We ran SevenNet-0 (machine-learned potential) on orthorhombic Ni$_{2}$AgCu$_{6}$Sn$_{3}$ intermetallic [No. 44] and found that its formation enthalpy is 0.0 eV per atom.
When monoclinic Al$_{4}$N$_{2}$PSb [No. 8] is calculated with vdW-DF-cx, the density of electronic states g(E) within roughly 0.2 eV on either side of the Fermi level is 0.212 states/eV per atom.
When monoclinic MgSnZn$_{2}$O$_{4}$ (magnesium tin zinc oxide) [No. 10] is calculated with GGA-PBEsol, the average volume per atom is 12 Å3/atom.
When Sb2STe2 [Cm] is calculated with r²SCAN, the calculated bandgap energy is 0.6 eV.
We ran GGA-PBEsol on tetragonal Cr$_{3}$Pd$_{4}$ intermetallic [No. 139] and found that its calculated bandgap energy is 0.0 eV.
We ran GGA-PBEsol on orthorhombic YScO$_{3}$ (yttrium scandium oxide) [No. 31] and found that its average volume per atom is 11 Å3/atom.
When cubic perovskite SrFeO3 [Pm-3m] (+2% biaxial strain in the (111) plane) is calculated with HSE, the magnetic moment is 0.8 Bohr magnetons per atom. In experiments on unstrained SrFeO3 (Pm-3m), the saturation moment per atom is 0.7 μB (in a saturating field, 4 K, pulsed-field magnetization along [111]).
We ran AM05 on rhombohedral Y$_{8}$Te$_{3}$ (yttrium telluride) [No. 166] (external pressure of 8 GPa) and found that its density of electronic states g(E) within roughly 0.4 eV on either side of the Fermi level is 1.029 states/eV per atom.